Simulation summary

formula, symmetry, measured, theory, volume [Å^3/atom]
HfZrSiGeO8, P2, -, PBE, 12.2
Al2AsPO8, I-4, -, PBEsol, 16.0
Cd2BaP2, C2/m, -, PBEsol+D3, 24.2
nickel trialuminide, R-3m, -, SevenNet-0 (machine-learned potential), 14.5
ordered In0.8Al0.2As, R3m, -, PBEsol, 27.1
ZrHf2S5Te, Cm, -, PBE+D3(BJ), 23.2
Ge5Si, Imm2, -, LDA, 21.4
Al4SnGeSi2O14, Cm, -, MACE-MPA-0 (machine-learned potential), 11.2
CdGeZn2Sn2O8, C2/m, -, optB88-vdW, 13.4
fcc cobalt, -, "volume 11.13 Å³/atom (291 K, diffraction)", PBE, 10.9
ε-InSe, P-6m2, -, PBE+D3(BJ), 29.0
3R-CaSi2, R-3m, CaSi2 (P-3m1): volume 22.25 Å³/atom (diffraction), revPBE, 22.9